First-principles data

Compound	Space group	System	experimental value	Functional	Remark	Result
monoclinic ZrMo₃N₄	C2/m, #12	-	-	GGA-PBEsol	-	crystal density 8.649 g/cc; average nearest-neighbor distance 2.094 Å; a-axis length 10.25 Å; b lattice parameter 2.997 Å; unit cell dimension c 5.564 Å; interaxial angle β in the conventional cell 102.2 degrees
langasite-type Sr₃Ga₃Si₂TaO₁₄	-	-	-	SevenNet-l3i5+D3(BJ) (machine-learned potential)	-	formation enthalpy -2.74 eV per atom
LiInNCl	R3m	-	-	PBE+D3(BJ)	-	lowest Γ-point phonon frequency excluding acoustic modes (imaginary reported as negative) 42.79 cm⁻¹
CuZnO2	Cm	at 12 GPa	-	PET-OMat-S (machine-learned potential)	-	atomic volume 11.1 Å^3/atom
rhombohedral TaCuAl₁₀	R3̄, #148	-	-	EAM (force field)	-	atomic volume 16.4 Å^3/atom
orthorhombic CdMnTe₂	Cmmm, #65	-1% (100) biaxial strain	-	GGA-PBEsol	-	maximum spin magnetic moment on a single atom 4.398 μ_B
tetragonal SnSiC₂	P4̄m2, #115	-	-	LAK	doubtful: it includes the strain energy of another functional's geometry	formation enthalpy 0.36 eV per atom
InGaAl2S5O	P1	+1.5% biaxial strain in the (001) plane	-	HSE	-	computed Eg^dir 2.446 eV
PdPtTe2	P-3m1	at 2 GPa	-	GGA-PBEsol	-	computed band gap Eg 0.00 eV
orthorhombic Mg₂CdZn₂Se₅	Imm2, #44	-	-	MACE-MPA-0 (machine-learned potential)	-	formation enthalpy -0.91 eV per atom
Hf2SnSiO8	I-4m2	+2% biaxial strain in the (001) plane, other dimensions held	-	r²SCAN	-	ΔE vs. the undeformed cell 12.43 meV atom⁻¹; average of the two in-plane principal stresses (tension taken as positive) 8.456 GPa
rhombohedral Ge₃Si₃N₈	R3, #146	-1.2% [0001] uniaxial strain	-	PBE+D3	-	average electron effective mass 0.37 mₑ
monoclinic Ge₃Si₅	Pm, #6	-1.6% [100] uniaxial strain	-	GFN1-xTB (tight binding)	-	atomic volume 22.6 Å^3/atom
wurtzite ZnS	P63mc	-1.5% biaxial strain in the (0001) plane	-	SCAN	-	ΔE vs. the undeformed cell 5.338 meV atom⁻¹; average of the two in-plane principal stresses (tension taken as positive) -2.631 GPa
monoclinic In₂Ga₂As₃Sb	Cm, #8	-	-	DFT-LDA	-	lowest Γ-point phonon frequency excluding acoustic modes (imaginary reported as negative) 36.09 cm⁻¹
B2AsSb	P3m1	-2.4% biaxial strain in the (0001) plane, other dimensions held	-	GGA-PBEsol	-	ΔE vs. the undeformed cell 19.39 meV atom⁻¹; average of the two in-plane principal stresses (tension taken as positive) -8.612 GPa
tetragonal Ba₂TiSnO₆	P4mm, #99	+1% (001) biaxial strain	-	rigid-ion Morse (force field)	doubtful	ΔE vs. the undeformed cell 2.117 meV atom⁻¹; average of the two in-plane principal stresses (tension taken as positive) 2.486 GPa
cubic Na₂TlIn	F4̄3m, #216	-	-	PBE+D3(BJ)	-	DOS near EF (about ±0.2 eV) 0.257 states/eV per atom; average band velocity magnitude at EF 7.620 10⁵ m/s
tetragonal Sb₂Sr₂CaFe₂O₈	I4/mmm, #139	-	-	r2SCAN+rVV10	-	maximum spin magnetic moment on a single atom 2.772 μ_B
h-YFeO₃	P6₃/mmc, #194	ferromagnetic configuration	YFeO3 (Pnma): volume 11.19 Å³/atom (diffraction)	r²SCAN	-	atomic volume 12.6 Å^3/atom
cubic BiSb	F4̄3m, #216	-	-	rSCAN	-	DOS near EF (about ±0.2 eV) 0.471 states/eV per atom; average band velocity magnitude at EF 5.482 10⁵ m/s; energy per atom referenced to the R3m structure 286.5 meV atom⁻¹
tetragonal NaKMnF₄	I4mm, #107	-	-	vdW-DF	-	net magnetization 0.71 μB per atom
paraelectric LiNbO₃	R3̄c, #167	+1% [11̄00] uniaxial strain	unstrained LiNbO3 (R-3c): volume 10.29 Å³/atom (diffraction)	PET-MAD-S 1.6 (machine-learned potential)	-	atomic volume 10.7 Å^3/atom
orthorhombic Cs₃Mn₂CrF₁₂	Amm2, #38	-	-	GGA-PBEsol	-	net magnetization 0.61 μB per atom
cubic LaAlO₃	Pm3̄m, #221	[001]–[110] shear strain: +3.38%	unstrained LaAlO3 (phase not stated): band gap 5.8 eV	HSE06@PBE	-	computed band gap Eg 5.04 eV
tetragonal Tl₂PbSnI₆	P4/mmm, #123	-	-	GGA-PBE	-	hole effective mass (harmonic mean over directions) 0.084 mₑ
trigonal SnSi₃	P3m1, #156	-	-	DFT-LDA	-	atomic volume 22.6 Å^3/atom
rhombohedral AgTaO₃	R3̄c, #167	-	-	r²SCAN	-	formation enthalpy -2.23 eV per atom
rhombohedral SrCdOS	R3m, #160	P = 4 GPa	-	SevenNet-0 (machine-learned potential)	-	atomic volume 18.7 Å^3/atom
Cd2SSe	P-4m2	-3% biaxial strain in the (001) plane	-	r²SCAN	-	ΔE vs. the undeformed cell 7.389 meV atom⁻¹; average of the two in-plane principal stresses (tension taken as positive) -1.479 GPa
tetragonal Cs₂NaAuCl₆	I4/mmm, #139	-	-	GGA-PBEsol	doubtful: it includes the strain energy of another functional's geometry	formation enthalpy -1.32 eV per atom
trigonal NbSeTe	P3̄m1, #164	-	-	r²SCAN	doubtful: it includes the strain energy of another functional's geometry	formation enthalpy -0.73 eV per atom